Calculated properties

| formula | symmetry | system | method | remark | result | measured |
|---|---|---|---|---|---|---|
| AgTaCl₆ | R3̄, no. 148 | pressurized to 0.5 GPa | HISS | - | lowest optical phonon at the zone centre (negative if imaginary) 41.69 cm⁻¹ | - |
| KNbTe₂ | P6₃/mmc, no. 194 | - | HSE | - | theoretical band gap 0.99 eV | - |
| Ti₃Mo | Immm, no. 71 | - | GGA-PBEsol | - | bulk modulus 138 GPa | - |
| Cd₂AgZn | Pm, no. 6 | - | GGA-PBEsol | - | density of states within about 0.2 eV of the Fermi level 0.241 states/eV per atom; shear modulus (Hill average) 15.80 GPa; Young's modulus (Hill average) 44.55 GPa; Drude plasma energy (mean over directions) 7.766 eV; resistivity times mean free path, ρλ (mean over directions) 11.10 10⁻¹⁶ Ω m²; Poisson's ratio (Hill average) 0.410 | - |
| La4SbAs3 | Pm-3m | - | GGA-PBEsol | - | shear modulus (Hill average) 38.40 GPa; Young's modulus (Hill average) 96.69 GPa; highest zone-centre vibration of the computed cell 169.6 cm⁻¹; energy of mixing from LaSb and LaAs in the Fm-3m structure 36.91 meV/atom; Poisson's ratio (Hill average) 0.259; longitudinal speed of sound in a polycrystal 4.337 km/s | - |
| MoCu₂Ag | P4/mmm, no. 123 | - | r²SCAN | - | resistivity times mean free path, ρλ (in the basal plane) 7.666 10⁻¹⁶ Ω m²; resistivity times mean free path, ρλ (along c) 18.99 10⁻¹⁶ Ω m² | - |
| KCaI₂Br | P1, no. 1 | - | HSE | - | theoretical smallest direct gap 5.131 eV | - |
| tetragonal FeSi₂ | - | - | vdW-DF3-opt1 | - | volume 12.3 Å³/atom | volume = 12.88 Å³/atom (diffraction) |
| hcp Au | P63/mmc | +1% uniaxial strain along [11-20] | HSE12s | doubtful: the k-mesh, or the interpolation on it, may be too coarse; without LO-TO splitting | highest zone-center phonon frequency 140 cm-1 | - |
| Ca₆SeTe₃S₂ | C2, no. 5 | - | HSE | - | theoretical band gap 2.29 eV | - |
| LuSbO₄ | P2/c, no. 13 | - | HSE | - | elastic Debye temperature 436.1 K | - |
| CaMgZn₂Al₂ | P3̄m1, no. 164 | same cell size and shape as BaMgZn₂Al₂ | GAM | - | theoretical band gap 0.00 eV | - |
| Cd₅MgS₄Se₂ | Pmm2, no. 25 | - | HSE | - | theoretical smallest direct gap 2.144 eV | - |
| W₂TaMo₃ | Cmm2, no. 35 | - | PET-OMAD-S (machine-learned potential) | - | volume 15.8 Å³/atom | - |
| AgBeAs | P6₃/mmc, no. 194 | - | r2SCAN+D4 | - | formation energy 0.04 eV/atom | - |
| HfSnGe₂O₈ | Imm2, no. 44 | - | GGA-PBEsol | - | transverse speed of sound in a polycrystal 3.683 km/s; elastic Debye temperature 551.5 K | - |
| Fe₂CoGe | P4/mmm, no. 123 | (100)-plane biaxial strain: +1%, cell clamped out of plane | r²SCAN | - | mean distance to the nearest neighbour 2.565 Å; shortest distance from Fe to its first shell of neighbours 2.565 Å; longest distance from Fe to its first shell of neighbours 2.631 Å | - |
| TiCrSe₂ | P3̄1m, no. 162 | - | GGA-PBEsol | doubtful | density of states within about 0.4 eV of the Fermi level 0.725 states/eV per atom; spin polarisation near the Fermi level -2.78 %; shear modulus (Hill average) 49.07 GPa; Young's modulus (Hill average) 120.5 GPa; highest zone-centre vibration of the computed cell 264.8 cm⁻¹; largest spin moment on one atom 3.054 μB | - |
| ordered SnS₀.₁₂₅Se₀.₃₇₅Te₀.₅ | R3̄m, no. 166 | - | r²SCAN | - | lowest optical phonon at the zone centre (negative if imaginary) -77.81 cm⁻¹ | - |
| CuInSO | C2/m, no. 12 | - | AM05 | - | bulk modulus 86 GPa | - |
| Sn₂S₃ | C2/m, no. 12 | - | rVV10 | - | volume 24.0 Å³/atom | Sn2S3 (Pnma): volume = 23.34 Å³/atom (diffraction) |
| ordered HfSeTe₀.₂₅S₀.₇₅ | P3m1, no. 156 | - | HSE06+D3(BJ) | - | theoretical band gap 1.02 eV | - |
| CaLaZnCu | P3m1 | - | GGA-PBEsol | - | resistivity times mean free path, ρλ (along c) 21.99 10⁻¹⁶ Ω m²; Poisson's ratio (Hill average) 0.302; longitudinal speed of sound in a polycrystal 3.945 km/s; transverse speed of sound in a polycrystal 2.100 km/s; elastic Debye temperature 237.9 K | - |
| NiAs-type TiS | - | (101̄0) biaxial strain, ε = -2.4% | HSE | - | volume 14.1 Å³/atom | unstrained TiS (P63/mmc): volume = 15.18 Å³/atom (diffraction) |
| Cd₂Si₂BiAs₃ | C2, no. 5 | - | optB88-vdW | doubtful: it includes the strain energy of another functional's geometry | formation energy 0.02 eV/atom | - |
| Al₂Y | I4/mmm, no. 139 | - | optB88-vdW | - | density of states within about 0.2 eV of the Fermi level 0.765 states/eV per atom | - |
| Y₂VSbO₈ | I4̄m2, no. 119 | - | r²SCAN | doubtful | lattice thermal conductivity across the c axis at 300 K 3.804 W/(m K); mean lattice thermal conductivity at 300 K with a single isotope of each element 4.003 W/(m K) | - |
| SrGeSeO6 | P312 | - | GW (G₀W₀@r2SCAN) | - | theoretical band gap 5.60 eV | - |
| LaCaSi₄ | P6/mmm, no. 191 | - | HSE | - | density of states within about 0.2 eV of the Fermi level 0.450 states/eV per atom | - |
| ordered La₂Cr₂Se₀.₅S₀.₅ | C2/m, no. 12 | - | GGA-PBEsol | not the ground state; doubtful | volume 22.4 Å³/atom | - |
| ScNbSe₄ | C2/m, no. 12 | - | HSE | - | theoretical smallest direct gap 1.194 eV | - |
| ordered IrSi₀.₅Ge₁.₅ | Pm, no. 6 | - | HSE12s | - | volume 16.5 Å³/atom | - |